Compound & Method & Lattice constant a [Å] & Density [g/cm³] & Mean distance to the nearest neighbour [Å] & experiment \\
\hline
simple cubic Sb & LDA & 3.040 & 7.193 & 3.040 & a = 3.16 Å (diffraction); Sb (antimony, A7 (arsenic type), R-3m): density 6.7 g/cm³ \\